Simulation summary

According to DFT (LDA), Si<sub>2</sub>SeS<sub>3</sub> in P2<sub>1</sub> has a volume of 22 Å³/atom. At the DFT-PBEsol level, LaZn3Ga in I4mm (remark: without LO-TO splitting) shows a highest zone-center phonon frequency of 215 cm-1. At the DFT-PBEsol level, RhMoV<sub>2</sub> in Fm-3m shows a Drude plasma energy (mean over directions) of 4.935 eV, a resistivity times mean free path, ρλ (mean over directions) of 6.896 10⁻¹⁶ Ω m², a Poisson's ratio (Hill average) of 0.324, a longitudinal speed of sound in a polycrystal of 6.464 km/s, a transverse speed of sound in a polycrystal of 3.300 km/s and an elastic Debye temperature of 461.4 K. At the BEEF-vdW level, TiSc<sub>2</sub>GeN in P4/mmm (cell parameters taken from Sc<sub>2</sub>TiSnN) shows a net magnetic moment of 0.2 μB/atom. According to hybrid DFT (HSE06), hafnium germanate (HfGeO<sub>4</sub>) in C222<sub>1</sub> has a calculated band gap of 6.2 eV. According to hybrid DFT (HSE06), Sc<sub>3</sub>B<sub>4</sub> in Immm (remark: doubtful: it includes the strain energy of another functional's geometry) has a formation energy of -0.7 eV/atom. According to OFR2, SnZn<sub>2</sub>SrSi in I4mm (cell parameters taken from SrZn<sub>2</sub>GaSi) has a density of states within about 0.2 eV of the Fermi level of 0.237 states/eV per atom. According to AM05+U, Ca2Zn2Sb2O in P63/mmc has a mean electron effective mass of 0.29 m_e. At the hybrid DFT (HSE06) level, RbLiS in P4<sub>2</sub>/mmc shows a formation energy of -0.9 eV/atom. At the DFT-PBEsol level, corundum-type indium sesquioxide in R-3c ((11-20) biaxial strain, ε = -1.5%) shows an energy relative to the unstrained cell of 4.370 meV/atom and a mean in-plane stress, positive in tension of -3.712 GPa. According to DFT (LDA), Zr<sub>3</sub>S<sub>3</sub>Se<sub>2</sub>Te in P3m1 ((0001) biaxial strain, ε = -0.8%) has a volume of 23 Å³/atom. According to hybrid DFT (HSE06), Zn<sub>2</sub>Cd<sub>6</sub>SSe<sub>7</sub> in P3m1 ((0001) biaxial strain, ε = +3%) has a calculated smallest direct gap of 1.618 eV, an energy relative to the unstrained cell of 13.23 meV/atom and a mean in-plane stress, positive in tension of 2.528 GPa. According to DFT (r2SCAN), nickel trialuminide (NiAl<sub>3</sub>) in C2/m (uniaxial strain ∥ [100]: -1%) has a lattice constant a of 8.799 Å, a lattice constant b of 2.787 Å, a lattice constant c of 4.610 Å, a density of 4.192 g/cm³, a mean distance to the nearest neighbour of 2.567 Å and a shortest distance from Al to its first shell of neighbours of 2.552 Å. Measurements on unstrained NiAl3 (Pnma) find a density of 3.957 g/cm³ (X-ray). At the hybrid DFT (HSE06) level, RuLiF<sub>6</sub> in P312 ((0001) biaxial strain, ε = +1.2%) shows a volume of 13 Å³/atom. According to hybrid DFT (HSE06), Cs<sub>2</sub>Fr<sub>3</sub>HBr<sub>4</sub> in C2/m has a calculated band gap of 3.7 eV. According to HSEsol+SOC, Cd<sub>3</sub>ZnSTe<sub>3</sub> in Cm has a mean electron effective mass of 0.11 m_e. According to PET-OMat-S (machine-learned potential), AuCs<sub>5</sub>I<sub>4</sub> in I4/mmm has a bulk modulus of 8 GPa. At the rSCAN level, caesium iodate (CsIO<sub>3</sub>) in R3m shows a calculated smallest direct gap of 3.424 eV. When CsIO3 (R3m) is measured, the band gap is 4.2 eV (powder). According to DFT-PBEsol, Li<sub>4</sub>OI<sub>2</sub> in I4/mmm (cell parameters taken from Li<sub>4</sub>OBr<sub>2</sub>) has a static dielectric constant of 9. According to DFT-PBEsol, AuKS<sub>3</sub> in C2/c has a lowest optical phonon at the zone centre (negative if imaginary) of 20.25 cm⁻¹. At the PET-OMAD-S (machine-learned potential) level, Cd<sub>2</sub>SeTe in P3m1 shows a formation energy of -0.5 eV/atom. At the MACE-MPA-0 (machine-learned potential) level, InCoSb in F-43m shows a volume of 20 Å³/atom. At the AM05+SOC level, Au<sub>2</sub>Nb in P6/mmm shows a volume of 17 Å³/atom. When it is measured, the volume is 16.69 Å³/atom (diffraction). According to rVV10, Bi<sub>2</sub>SrO<sub>4</sub> in R-3m (uniaxial strain ∥ [11-20]: +4.5%) has an energy relative to the unstrained cell of 4.611 meV/atom and a uniaxial stress, positive in tension of 1.661 GPa. According to BEEF-vdW, PbSn<sub>2</sub>Pd<sub>6</sub>Ca<sub>3</sub> in C2/m (remark: doubtful: it includes the strain energy of another functional's geometry) has an energy of mixing from CaPd2Sn and CaPd2Pb in the R-3m structure of 11.20 meV/atom. At the hybrid DFT (HSE06) level, Mg<sub>2</sub>SiSeS<sub>3</sub> in P1 shows a volume of 23 Å³/atom. According to DFT-PBEsol, Al<sub>2</sub>In in R-3m has an elastic constant C33 of 71.84 GPa, an elastic constant C44 of 10.48 GPa, a Drude plasma energy (mean over directions) of 8.124 eV, a Drude plasma energy (in the basal plane) of 7.217 eV, a Drude plasma energy (along c) of 9.687 eV and a resistivity times mean free path, ρλ (mean over directions) of 9.482 10⁻¹⁶ Ω m². According to DFT (r2SCAN), cobaltous sulfide (CoS) in P4/nmm has a density of states within about 0.4 eV of the Fermi level of 0.614 states/eV per atom, a spin polarisation near the Fermi level of 37.40 % and a largest spin moment on one atom of 0.539 μB. According to vdW-DF2, Rb2AgAuTe2 in P-6m2 has a calculated band gap of 0.0 eV. According to DFT-PBEsol, TaV2N3 in R32 has a formation energy of -1.3 eV/atom. At the DFT (r2SCAN) level, YCaSe<sub>2</sub> in P4/mmm shows a lattice constant a of 4.114 Å, a lattice constant c of 5.829 Å, a density of 4.830 g/cm³ and a mean distance to the nearest neighbour of 2.909 Å. According to PET-OMat-S (machine-learned potential), CdZnHgMgTe<sub>4</sub> in Cm has a transverse speed of sound in a polycrystal of 1.620 km/s and an elastic Debye temperature of 166.3 K.